CsCoO2 [Cmce], transition: Néel
functional: PBE force theorem, Monte Carlo
Néel temperature from the magnetic force theorem: 113 K
experiment: Néel temperature = 423.7 K (by muon-spin relaxation)